Computed values

## EuInY [P6$_3$/mmc, No. 194]
r2SCAN results
elastic shear modulus: 28 GPa
Young's modulus E: 69 GPa

## K$_2$Se$_2$Zn [Ibam, No. 72]
HSE06 results
computed E$_g$ (direct): 3.21 eV
experiment: band gap = 3.4 eV (powder, diffuse reflectance)

## CaPd$_4$Si$_2$ [P4$_2$/mnm, No. 136]
r2SCAN results
net magnetization: 0.0 μB/atom

## Ba3Cr2O8 [R-3m]
r2SCAN+rVV10 results
remark: the magnetic order is undecided
net magnetization: 0.0 μB/atom

## Ge$_5$O$_{24}$TiZn$_{12}$ [P1, No. 1]
r2SCANh results
computed band gap: 3.9 eV

## chalcopyrite CuBSe2 [I-42d]
r2SCAN results
splitting between the lowest and next conduction bands at the conduction band minimum: 0.57 eV
minimum splitting between the top two valence bands near the VBM: 0.23 eV
smallest principal effective mass of holes: 0.44 m_0
m$_h$* along the heaviest direction: 0.67 m_0
magnitude of the exchange splitting of the valence band edge: 0.00 eV
vertical energy spacing from the valence band edge to the next band below: 0.28 eV

## Pd2ZrSn [Fm-3m], (111) surface
r2SCAN results
surface formation energy: 1.4 J m⁻²

## Zr3BiN [Cmcm]
r2SCAN results
ρ$_{calc}$: 8.69 g cm⁻³
E$_{compound}$ − E$_{competing}$ phases: 18 meV per atom
cohesive energy of the solid: 5.84 eV per atom
total density of states (TDOS) at E$_F$: 0.54 per eV per atom

## (010)-oriented NdRbSe$_3$Zn surface [Cmcm, No. 63]
r2SCAN results
surface formation energy: 0.2 J m⁻²

## Ag$_8$AlBa$_{16}$O$_{32}$Sc$_7$ [I4/mmm, No. 139]
r2SCAN results
net magnetization: 0.0 μB/atom

## GaHSiSr [P3m1, No. 156]
HSE06 results
computed E$_g$ (direct): 1.72 eV

## (121)-oriented olivine-type Ca$_2$S$_4$Si surface
r2SCAN results
valence band maximum below the vacuum level: 5.6 eV

## (0001)-oriented DyS$_2$Tl surface [R-3m, No. 166]
r2SCAN+rVV10 results
surface formation energy: 0.3 J m⁻²

## CuIn$_5$Lu$_6$O$_{18}$ [Cm, No. 8]
r2SCANh results
computed band gap: 1.7 eV

## Cu$_2$Y [Imma, No. 74]
r2SCAN results
ρ$_{calc}$: 6.77 g cm⁻³
E$_{compound}$ − E$_{competing}$ phases: -17 meV per atom
cohesive energy of the solid: 4.22 eV per atom
total density of states (TDOS) at E$_F$: 0.60 per eV per atom

## Sc3AsTe2 [R-3m]
r2SCAN results
elastic shear modulus: 46 GPa
Young's modulus E: 115 GPa

## LaO$_4$Pd$_3$ [Pm-3n, No. 223]
r2SCAN results
compression modulus: 182 GPa

## Sc5Rh2 [C2/c]
r2SCAN results
elastic shear modulus: 22 GPa
Young's modulus E: 60 GPa

## Cd1 Mo1 O6 Te1 [P-42_1m, tetragonal]
r2SCAN+rVV10 results
V/N: 14 Å³/atom
experiment: volume = 14.05 Å³/atom (diffraction)

## C$_2$TaZr [R-3m, No. 166]
r2SCAN results
elastic shear modulus: 209 GPa
Young's modulus E: 503 GPa

## Er$_3$P$_4$Rh$_7$ [C2/m, No. 12]
r2SCAN results
V/N: 15 Å³/atom

## K$_2$PtTe$_2$ [Immm, No. 71]
r2SCAN+rVV10 results
V/N: 32 Å³/atom

## AlCMn$_3$ [Pm-3m, No. 221]
r2SCAN results
elastic shear modulus: 79 GPa
Young's modulus E: 193 GPa

## (110)-oriented Cu$_2$Ga$_3$Hf$_2$ surface [I4/mmm, No. 139]
r2SCAN results
remark: on (110), O next to Hf, H to Ga and Hf
DFT-r2SCAN reaction barrier for H$_2$O dissociation from the adsorbed molecular precursor: 0.55 eV
r2SCAN saddle-point energy for H$_2$O dissociation: -0.52 eV